1. strontium hafnium tin oxide (Sr2HfSnO6) (space group No. 225): SevenNet-l3i5 (machine-learned potential) atomic volume 14.0 Å^3/atom
2. strontium magnesium iodide (SrMgI4) (space group No. 166): PBE calculated E_g^dir 2.194 eV
3. InB5N6 (space group No. 8): mBJ CBM effective mass 0.70 m0
4. W4S5Se3 (space group No. 8), Cm-type order, 35% pairs of dissimilar atoms: PBE+D3(BJ) lattice constant a 25.41 angstrom, unit-cell parameter b 3.199 angstrom, cell length c 5.539 angstrom, crystallographic density D_x 8.557 g/cm^3, mean nearest-neighbor separation 2.439 angstrom, lattice angle β of the conventional cell 102.6 deg
5. Ag4SrAsSb (space group No. 160), -0.8% [0001] uniaxial strain: PBEsol atomic volume 21.2 Å^3/atom
6. Cd2SbCl (space group No. 156): PET-OMat-S (machine-learned potential) (remark: without LO-TO splitting) ω_max(Γ) 196 cm-1
7. AlGaN2 (space group R-3m), on the lattice of ScGaN2: PBEsol lowest zone-centre optic mode frequency (negative when imaginary) 64.64 cm-1, mean high-frequency relative permittivity 7.739, long-wavelength index of refraction (isotropic average) 2.782 [measured: Al0.5Ga0.5N (alloy, P63mc): electronic permittivity = 4.4 (film, in the basal plane, infrared ellipsometry)]
8. Ag2AuAsS4 (space group No. 111): PBEsol crystallographic density D_x 5.861 g/cm^3, mean nearest-neighbor separation 2.344 angstrom, lattice constant a 5.539 angstrom, cell length c 5.688 angstrom, mean distance between the silver site and the 4 closest atoms 2.490 angstrom